Task: estimate the r2SCAN+rVV10 result for rubidium tetrathiotungstate [No. 62].
Answer: static relative permittivity 6.7

Task: estimate the r2SCAN+rVV10 result for AlCl2N3 [No. 12].
Answer: static relative permittivity 4.8

Q: What does r2SCAN+rVV10 give for sodium magnesium orthophosphate [No. 29]?
A: The static relative permittivity is 5.1.

Q: What does r2SCAN+rVV10 give for BiCl2F2Rb [No. 63]?
A: The static relative permittivity is 15.8.

Task: estimate the DFT (r2SCAN) result for N2SrZr [No. 166].
Answer: static relative permittivity 178.2

Q: What does r2SCAN+rVV10 give for h-boron nitride [No. 194]?
A: The static relative permittivity is 5.3.
In the lab, it shows a static permittivity of 4.1 (hexagonal, ceramic).

Q: What does r2SCAN+rVV10 give for C4N4PbRu [No. 4]?
A: The static relative permittivity is 7.6.

Task: estimate the r2SCAN+D4 result for AsBiSTe2 [No. 156].
Answer: static relative permittivity 131.0

Task: estimate the r2SCAN+rVV10 result for rock-salt lithium chloride.
Answer: static relative permittivity 11.0
Experimentally, it has a static permittivity of 11 (single crystal, 293 K, at 1 MHz).

Task: estimate the r2SCAN+rVV10 result for K2UGeO6 [P42/m].
Answer: static relative permittivity 14.8

Task: estimate the DFT (r2SCAN) result for caustic soda [No. 44].
Answer: static relative permittivity 10.2

Task: estimate the DFT (r2SCAN) result for lithium metagermanate [No. 9].
Answer: static relative permittivity 6.8
In experiments on Li2GeO3 (Cmc21), the static permittivity is 6.36 (powder, Hakki-Coleman microwave resonator).

Task: estimate the r2SCAN+rVV10 result for AsBa3N [No. 176].
Answer: static relative permittivity 37.9

Task: estimate the r2SCAN+rVV10 result for NaScSe2 [No. 156].
Answer: static relative permittivity 12.6

Q: What does DFT (r2SCAN) give for F6LuNa3 [No. 206]?
A: The static relative permittivity is 5.1.

Task: estimate the r2SCAN+rVV10 result for In5S6Tl [No. 11].
Answer: static relative permittivity 20.3

Task: estimate the r2SCAN+rVV10 result for sodium yttrium sulfide [No. 166].
Answer: static relative permittivity 11.9

Q: What does r2SCAN+rVV10 give for GePdS3 [No. 12]?
A: The static relative permittivity is 8.2.

Q: What does r2SCAN+rVV10 give for ThNCl [P4/nmm]?
A: The static relative permittivity is 21.1.

Q: What does DFT (r2SCAN) give for AgAlNa2P2 [No. 72]?
A: The static relative permittivity is 14.1.

Task: estimate the DFT (r2SCAN) result for LiSeTl [No. 129].
Answer: static relative permittivity 46.2

Q: What does DFT (r2SCAN) give for MoO12Ti3Y2 [No. 2]?
A: The static relative permittivity is 54.0.

Q: What does DFT (r2SCAN) give for NaCaHF2 [R-3m]?
A: The static relative permittivity is 10.1.

Q: What does DFT (r2SCAN) give for barium samarium tantalate [No. 12]?
A: The static relative permittivity is 37.7.
Measurements on Ba2SmTaO6 (phase not stated) find a static permittivity of 38 (ceramic, microwave frequency).

Task: estimate the DFT (r2SCAN) result for As2Mo4Se8W [No. 44].
Answer: static relative permittivity 12.8

Q: What does r2SCAN+rVV10 give for F2K [No. 12]?
A: The static relative permittivity is 7.4.

Task: estimate the DFT (r2SCAN) result for F7Pb2Rh [No. 14].
Answer: static relative permittivity 18.6

Q: What does DFT (r2SCAN) give for CsN2O6Tl [No. 160]?
A: The static relative permittivity is 7.9.

Task: estimate the DFT (r2SCAN) result for RhSbTe [Pca21].
Answer: static relative permittivity 28.8

Q: What does hybrid DFT (HSE06) give for PSbThZn [No. 156]?
A: The static relative permittivity is 24.7.

Task: estimate the DFT (PBEsol) result for Al2VO4(PO4) [P1].
Answer: static relative permittivity 5.0

Task: estimate the r2SCAN+rVV10 result for lead diiodide [No. 227].
Answer: static relative permittivity 14.5
In the lab, PbI2 (P-3m1) shows a static permittivity of 20.8 (at 0.5-1 MHz).